[DFT-r2SCAN] AlScZn [#194]: shear modulus G = 68.6 GPa, Young's modulus = 163 GPa
[DFT-r2SCAN] defect chalcopyrite Ga2Se4Zn [#82]: shear modulus G = 27.7 GPa, Young's modulus = 68.7 GPa
[DFT-r2SCAN] PbCdF6 [R-3]: shear modulus G = 14 GPa, Young's modulus = 33 GPa
[r2SCAN+rVV10] zinc-blende SeZn: shear modulus G = 30 GPa, Young's modulus = 78 GPa [experimental value: shear modulus = 29.1 GPa, Young's modulus = 70.3 GPa (polycrystal, CVD material)]
[r2SCAN+rVV10] Cd2Cl6Pb [#162]: shear modulus G = 12 GPa, Young's modulus = 32 GPa
[DFT-r2SCAN] As4CdGa4S [#160]: shear modulus G = 40 GPa, Young's modulus = 100 GPa
[DFT-r2SCAN] K2S2O6 [P321]: shear modulus G = 10 GPa, Young's modulus = 25 GPa
[r2SCAN+rVV10] TlBiP2S6 [P21]: shear modulus G = 13 GPa, Young's modulus = 34 GPa
[DFT-r2SCAN] Br3CaRb [#62]: shear modulus G = 9 GPa, Young's modulus = 22 GPa
[DFT-r2SCAN] As6Rh7Y4 [#229]: shear modulus G = 64 GPa, Young's modulus = 168 GPa
[r2SCAN+rVV10] Mg2SeTe [#160]: shear modulus G = 15 GPa, Young's modulus = 40 GPa
[r2SCAN+U] Cu2F12Ra2V [#2]: shear modulus G = 22 GPa, Young's modulus = 58 GPa
[r2SCAN+rVV10] CdCsLiTe2 [#119]: shear modulus G = 14 GPa, Young's modulus = 34 GPa
[DFT-r2SCAN] Mn2Nb [#194]: shear modulus G = 100 GPa, Young's modulus = 232 GPa
[r2SCAN+rVV10] Bi5KTi3 [#191]: shear modulus G = 10 GPa, Young's modulus = 28 GPa
[DFT-r2SCAN] B2Na2O6Sn [#148]: shear modulus G = 51 GPa, Young's modulus = 129 GPa
[DFT-r2SCAN] Ba3Lu2O7 [#139]: shear modulus G = 56 GPa, Young's modulus = 142 GPa
[DFT-r2SCAN] Ca3Ni7B2 [R-3m]: shear modulus G = 59 GPa, Young's modulus = 151 GPa
[r2SCAN+U] FeO [#139]: shear modulus G = 57 GPa, Young's modulus = 152 GPa [experimental value: FeO (cubic, Fm-3m): shear modulus = 46.8 GPa (single crystal, isotropic average, zero-pressure intercept of linear fit below 4.7 GPa, GHz ultrasonic interferometry)]
[r2SCAN+rVV10] KZrS2 [R-3m]: shear modulus G = 40 GPa, Young's modulus = 100 GPa
[DFT-r2SCAN] Cu4KS3 [#123]: shear modulus G = 21 GPa, Young's modulus = 57 GPa
[r2SCAN+rVV10] Cl2LiRb [#63]: shear modulus G = 11 GPa, Young's modulus = 27 GPa
[r2SCAN+rVV10] anilite (Cu7S4): shear modulus G = 18 GPa, Young's modulus = 51 GPa
[DFT-PBEsol] AlO6Sc3 [#148]: shear modulus G = 90 GPa, Young's modulus = 234 GPa
[DFT-r2SCAN] BLaPt4 [#191]: shear modulus G = 70.3 GPa, Young's modulus = 188 GPa
[DFT-r2SCAN] Na4O5W [#2]: shear modulus G = 48 GPa, Young's modulus = 117 GPa
[r2SCAN+U] FeTa2S6 [P-31m]: shear modulus G = 39 GPa, Young's modulus = 98 GPa
[r2SCAN+rVV10] Rb2Te3Zr [#14]: shear modulus G = 7 GPa, Young's modulus = 18 GPa
[DFT-r2SCAN] Ca4Hf4O11 [#6]: shear modulus G = 90 GPa, Young's modulus = 225 GPa
[DFT-r2SCAN] MgPtSn [F-43m]: shear modulus G = 36 GPa, Young's modulus = 98 GPa
[r2SCAN+rVV10] SiNF [Pmn21]: shear modulus G = 56 GPa, Young's modulus = 138 GPa
[DFT-r2SCAN] cubic MoO6Sr2Zn, spin-paired calculation: shear modulus G = 72.8 GPa, Young's modulus = 189 GPa